We ran DFT-PBEsol on Sc2CoIn (P4/mmm) and found that its E_f is -0.45 eV per atom.
When B2 RhBe is calculated with DFT-r2SCAN, the E_f is -0.63 eV per atom.
Experiment gives NaCl (Fm-3m) a formation enthalpy of -411.2 kJ/mol, or -2.131 eV/atom (298 K, Kubaschewski thermochemical tables). We ran DFT (LDA) on NaCl and found that its E_f is -1.98 eV per atom.
We ran DFT-r2SCAN on Be10Al2C5N2 (R3m) and found that its E_f is -0.54 eV per atom.
In the lab, GeSe (Pnma) shows a formation enthalpy of -50.3 kJ/mol (298.15 K, fluorine combustion calorimetry). When alpha-GeSe is calculated with DFT-PBE, the E_f is -0.23 eV per atom.
When Pa3Os2RhP3 (P-6m2) is calculated with DFT-r2SCAN, the E_f is -1.07 eV per atom.
In experiments on PbF2 (phase not stated), the formation enthalpy is -159.5 kcal/mol (298 K). We ran r2SCAN+rVV10 on PbF2 (P4/nmm) and found that its E_f is -2.57 eV per atom.
We ran DFT-r2SCAN on Zr3Ti2As3 (P6_3/mcm) and found that its E_f is -1.06 eV per atom.
When BaAl2Se2S2 (Fddd) is calculated with DFT-HSE06, the E_f is -1.57 eV per atom.
We ran r2SCAN+rVV10 on Sr3Co2O5Cl2 (I4/mmm) and found that its E_f is -2.36 eV per atom.
When OsIn3 (P42/mnm) is calculated with DFT-PBE, the E_f is 0.04 eV per atom.
We ran r2SCAN+rVV10 on SrMg2Sb2 (P-3m1) and found that its E_f is -0.93 eV per atom.
We ran r2SCAN+rVV10 on Cu2GaAlTe4 (I-4) and found that its E_f is -0.36 eV per atom.
When Hg4SO4 (Cccm) is calculated with DFT-r2SCAN, the E_f is -0.73 eV per atom.
When MgPb5 (P-6m2) is calculated with DFT-r2SCAN, the E_f is 0.05 eV per atom.
We ran DFT-r2SCAN on La2Ni5H8 (P31m) and found that its E_f is -0.36 eV per atom.